First-principles data

tetragonal Al2InZn2 (I4/mmm, tetragonal) / PET-OMat-S (machine-learned potential) / shear modulus (Hill average) 15.85 GPa / Young's modulus (Hill average) 43.41 GPa / elastic constant C11 74.32 GPa / elastic constant C12 56.53 GPa / elastic constant C13 31.37 GPa / elastic constant C33 112.6 GPa
triclinic GaIn2BNP3 (P1, triclinic) / MACE-MPA-0 (machine-learned potential) / shear modulus (Hill average) 25.80 GPa / Young's modulus (Hill average) 68.76 GPa / highest zone-centre vibration of the computed cell 611.6 cm⁻¹ / energy of mixing from Ga3BNP3 and In3BNP3 in the Cm structure 11.57 meV/atom / Poisson's ratio (Hill average) 0.333 / longitudinal speed of sound in a polycrystal 4.615 km/s
hexagonal CdTe / Stillinger-Weber (force field) / shear modulus (Hill average) 19.94 GPa / Young's modulus (Hill average) 51.76 GPa / elastic constant C11 70.58 GPa / elastic constant C12 30.35 GPa / elastic constant C13 26.96 GPa / elastic constant C33 73.95 GPa; vs experimental value: CdTe (F-43m): shear modulus = 13.9 GPa (polycrystal), Young's modulus = 38.1 GPa (literature aggregate value)
orthorhombic ScGdO3 (Pnma, orthorhombic) / DFT-PBEsol / shear modulus (Hill average) 84.92 GPa / Young's modulus (Hill average) 219.3 GPa / largest spin moment on one atom 6.850 μB / Poisson's ratio (Hill average) 0.291 / longitudinal speed of sound in a polycrystal 6.531 km/s / transverse speed of sound in a polycrystal 3.545 km/s; vs experimental value: longitudinal speed of sound = 6.57 km/s (averaged as for a polycrystal, from the elastic constants), transverse speed of sound = 3.554 km/s
monoclinic ordered In0.6Ga0.4As (C2, monoclinic) / MACE-MPA-0 (machine-learned potential) / shear modulus (Hill average) 24.12 GPa / Young's modulus (Hill average) 63.15 GPa / Poisson's ratio (Hill average) 0.309 / Vickers hardness (empirical estimate) 3.642 GPa / longitudinal speed of sound in a polycrystal 4.089 km/s / transverse speed of sound in a polycrystal 2.149 km/s
Mg13Mn (C2/m) / PET-OMat-S (machine-learned potential) (remark: not the ground state) / shear modulus (Hill average) 19.09 GPa / Young's modulus (Hill average) 48.29 GPa / Poisson's ratio (Hill average) 0.265 / longitudinal speed of sound in a polycrystal 5.483 km/s / transverse speed of sound in a polycrystal 3.101 km/s / elastic Debye temperature 365.6 K
rhombohedral BaSbO3 (R-3, rhombohedral) / SevenNet-0 (machine-learned potential) / shear modulus (Hill average) 49.55 GPa / Young's modulus (Hill average) 131.7 GPa / elastic constant C11 192.0 GPa / elastic constant C12 101.7 GPa / elastic constant C13 93.69 GPa / elastic constant C33 191.2 GPa
monoclinic ordered Cs0.5Rb1.5CdSn (Pm, monoclinic) / DFT-PBEsol / shear modulus (Hill average) 6.44 GPa / Young's modulus (Hill average) 16.61 GPa / Poisson's ratio (Hill average) 0.289
Sb2Te5 (C2/m) / MACE-MPA-0+D3(BJ) (machine-learned potential) (remark: doubtful: it relaxed to a cell whose proportions differ from the given one's by over 8%) / shear modulus (Hill average) 9.42 GPa / Young's modulus (Hill average) 24.81 GPa / Poisson's ratio (Hill average) 0.317
monoclinic AgAlMo8Nb4Ti2 (C2/m, monoclinic) / PET-OMat-S (machine-learned potential) / shear modulus (Hill average) 43.13 GPa / Young's modulus (Hill average) 120.0 GPa / highest zone-centre vibration of the computed cell 309.4 cm⁻¹ / energy of mixing from TiNb2Mo4Al and TiNb2Mo4Ag in the R-3m structure -1.373 meV/atom / Poisson's ratio (Hill average) 0.391 / longitudinal speed of sound in a polycrystal 5.276 km/s
orthorhombic SnAg2Se3 (Fdd2, orthorhombic) / MACE-MPA-0 (machine-learned potential) / shear modulus (Hill average) 9.26 GPa / Young's modulus (Hill average) 25.68 GPa / Poisson's ratio (Hill average) 0.387 / longitudinal speed of sound in a polycrystal 3.010 km/s / transverse speed of sound in a polycrystal 1.294 km/s / elastic Debye temperature 142.3 K
orthorhombic AgYSi (Pnma, orthorhombic) / PET-MAD-S 1.6 (machine-learned potential) / shear modulus (Hill average) 51.91 GPa / Young's modulus (Hill average) 130.9 GPa / Poisson's ratio (Hill average) 0.261 / longitudinal speed of sound in a polycrystal 5.081 km/s / transverse speed of sound in a polycrystal 2.889 km/s / elastic Debye temperature 352.2 K
trigonal Hf3CdMg2N6 (P31m, trigonal) / SevenNet-l3i5 (machine-learned potential) / shear modulus (Hill average) 54.70 GPa / Young's modulus (Hill average) 147.8 GPa / highest zone-centre vibration of the computed cell 638.7 cm⁻¹ / energy of mixing from MgHfN2 and CdHfN2 in the P3m1 structure 6.919 meV/atom / Poisson's ratio (Hill average) 0.351 / longitudinal speed of sound in a polycrystal 5.357 km/s
trigonal YBa2S3 (P-3m1, trigonal) / PET-OMAD-S (machine-learned potential) / shear modulus (Hill average) 33.58 GPa / Young's modulus (Hill average) 85.12 GPa / elastic constant C11 99.40 GPa / elastic constant C12 31.08 GPa / elastic constant C13 47.59 GPa / elastic constant C33 99.61 GPa
tetragonal Ni2CoTa (I-4m2, tetragonal) / EAM (force field) / shear modulus (Hill average) 79.73 GPa / Young's modulus (Hill average) 212.9 GPa / elastic constant C11 291.7 GPa / elastic constant C12 208.2 GPa / elastic constant C13 170.7 GPa / elastic constant C33 266.4 GPa
rhombohedral Co3VZr2 (R-3m, rhombohedral) / PET-OMat-S (machine-learned potential) / shear modulus (Hill average) 70.49 GPa / Young's modulus (Hill average) 184.8 GPa / elastic constant C11 274.9 GPa / elastic constant C12 81.62 GPa / elastic constant C13 120.3 GPa / elastic constant C33 272.6 GPa
monoclinic GaInSe3 (P21/m, monoclinic) / PET-OMAD-S+D3(BJ) (machine-learned potential) / shear modulus (Hill average) 12.51 GPa / Young's modulus (Hill average) 33.26 GPa / Poisson's ratio (Hill average) 0.329
orthorhombic ordered AgCd2In0.5Ga0.5Se4 (Amm2, orthorhombic) / PET-OMat-S (machine-learned potential) / shear modulus (Hill average) 15.48 GPa / Young's modulus (Hill average) 41.65 GPa / highest zone-centre vibration of the computed cell 214.9 cm⁻¹ / energy of mixing from AgCd2GaSe4 and AgCd2InSe4 in the I-42m structure 2.626 meV/atom / Poisson's ratio (Hill average) 0.345 / longitudinal speed of sound in a polycrystal 3.491 km/s
tetragonal FeSi2 (P42/mnm, tetragonal) / DFT-PBEsol / shear modulus (Hill average) 68.05 GPa / Young's modulus (Hill average) 177.5 GPa / elastic constant C11 212.0 GPa / elastic constant C12 196.7 GPa / elastic constant C13 60.91 GPa / elastic constant C33 299.7 GPa; vs experimental value: FeSi2 (Cmce): Young's modulus = 205 GPa
hexagonal AgTi4C3 (P63/mmc, hexagonal) / SevenNet-l3i5 (machine-learned potential) / shear modulus (Hill average) 83.70 GPa / Young's modulus (Hill average) 214.0 GPa / elastic constant C11 321.7 GPa / elastic constant C12 112.4 GPa / elastic constant C13 91.43 GPa / elastic constant C33 234.3 GPa
SrCa2N2 (P-3m1) / PET-OMat-S (machine-learned potential) / shear modulus (Hill average) 28.28 GPa / Young's modulus (Hill average) 73.64 GPa / elastic constant C11 117.6 GPa / elastic constant C12 44.00 GPa / elastic constant C13 48.60 GPa / elastic constant C33 64.40 GPa
Mn4ZrTiSe8 (P-1) / PET-OMat-S (machine-learned potential) / shear modulus (Hill average) 28.95 GPa / Young's modulus (Hill average) 69.96 GPa / highest zone-centre vibration of the computed cell 226.0 cm⁻¹ / energy of mixing from Mn2TiSe4 and Mn2ZrSe4 in the C2/m structure 5.289 meV/atom / Poisson's ratio (Hill average) 0.208 / longitudinal speed of sound in a polycrystal 3.760 km/s
tetragonal Mo2AgLaO8 (I-4, tetragonal) / PET-OMat-S (machine-learned potential) / shear modulus (Hill average) 22.34 GPa / Young's modulus (Hill average) 60.59 GPa / elastic constant C11 106.5 GPa / elastic constant C12 58.91 GPa / elastic constant C13 50.75 GPa / elastic constant C33 98.57 GPa
monoclinic ordered Cs0.4Li0.6I (C2/m, monoclinic) / DFT-PBEsol / shear modulus (Hill average) 6.07 GPa / Young's modulus (Hill average) 15.62 GPa / Poisson's ratio (Hill average) 0.286